r2SCAN+D3(BJ)-ATM gives a neutral Al vacancy in YAlCO (R-3m) (32-atom cell, from the pure elements) a formation energy of 6.15 eV. HSE06 gives Cu2NiZnTe4 (I-42m) (remark: doubtful: it relaxed to a cell whose proportions differ from the given one's by over 8%) an electronic density of states near the Fermi level (within about 0.4 eV) of 0.495 states/eV per atom. TM gives LaIrSbO(100) surface (P4/nmm) (film 8.4 angstroms in thickness) a work function of 3.51 eV. r2SCAN+rVV10 gives a neutral tellurium-on-molybdenum antisite (site 1 of 4) in Mo4S4Se3Te (Cm) (24 atoms/cell) a calculated largest spacing between adjacent energy levels near the Fermi level of 0.442 eV and a calculated gap between the highest occupied and lowest unoccupied levels of 0.054 eV. PBEsol gives a thin (10-11)-oriented layer of Co5Te6 (roughly 11 angstroms thick) a calculated band gap of 0.00 eV. r2SCAN predicts that the (100) surface of LiBaBi (P4/nmm) (10.0 Å film) has an electron affinity χ of 2.25 eV. MACE-MPA-0 (machine-learned potential) predicts that MgSn2As2(11-20) surface (R-3m) (film 8.1 angstroms in thickness) has a γ_surf of 0.40 J/m². LDA predicts that a bismuth substitutional on magnesium in MgB4 (Pnma) (substitution level 1/8) (remark: doubtful: it includes the strain energy of another functional's geometry) has a substitution energy of 4.52 eV. HSEsol predicts that Sc2Te3 (R-3) has a calculated band gap of 0.92 eV. HSE06 predicts that In3Ga2P5(010) surface (Imm2) (film 10.1 angstroms in thickness) has a calculated lowest direct bandgap of 1.880 eV. LDA predicts that Ti4VN4(001) surface (I4/m) (film 6.3 angstroms in thickness) (remark: doubtful: it includes the strain energy of another functional's geometry) has a γ_surf of 1.93 J/m². PBEsol+DMFT gives a zirconium substitutional on gold in beta-Ti3Au (with 25% zirconium) a largest persistent d-electron local moment in the paramagnet of 0.232 μ_B and a maximum short-time (τ = 0) d-shell moment of 1.673 μ_B. HISS predicts that GeSiCSn (Pm) has an electronic density of states near the Fermi level (within about 0.4 eV) of 0.080 states/eV per atom. vdW-DF gives CrFeCoGa(110) surface (F-43m) (film 4.0 angstroms in thickness) (remark: doubtful) a net spin moment of 0.01 Bohr magnetons per atom. PBEsol predicts that CsMo3S3(0001) surface (P63/m) (film 6.6 angstroms in thickness) has a γ_surf of 0.99 J/m². PET-MAD-S 1.6 (machine-learned potential) predicts that a bismuth substitutional on germanium in a sheet of TaGeTe4 (substitution level 1/6) has a substitution energy of 0.77 eV. r2SCAN predicts that a neutral Ta vacancy (site 3 of 3) in Hf3Ta3NbC7 (P1) (28-atom cell) has a mean outward relaxation of the nearest neighbours around the defect of 0.115 Å and a largest atomic shift in the host crystal of 0.156 Å. r2SCAN predicts that a neutral W-on-Se antisite (site 4 of 7) in W3MoSSe7 (Pm) (24-atom cell, from the pure elements) (remark: doubtful: it includes the strain energy of another functional's geometry) has a formation energy of 6.05 eV. BEEF-vdW predicts that Ge3C(11-20) surface (R-3m) (film 9.1 angstroms in thickness) has an electronic density of states near the Fermi level (within about 0.2 eV) of 0.337 states/eV per atom. r2SCAN predicts that MgTi2C (R-3m) has an electronic density of states near the Fermi level (within about 0.2 eV) of 0.521 states/eV per atom and an average Fermi velocity of 2.913 10⁵ m/s. MACE-MPA-0 (machine-learned potential) predicts that hcp Ni (P63/mmc) has an average volume per atom of 10.9 Å^3/atom. Measurements on Ni (Fm-3m) find a volume of 10.94 Å³/atom (diffraction). r2SCAN+SOC predicts that BaPdCuSb2(100) surface (P4/nmm) (film 4.7 angstroms in thickness) has a γ_surf of 0.63 J/m². SevenNet-0 (machine-learned potential) gives As substituting for Ge in PdGeS (Pca21) (1 in 8) a substitution energy of 0.13 eV. LDA gives VAu3 (P63/mmc) (remark: not the ground state) a net spin moment of 0.59 Bohr magnetons per atom.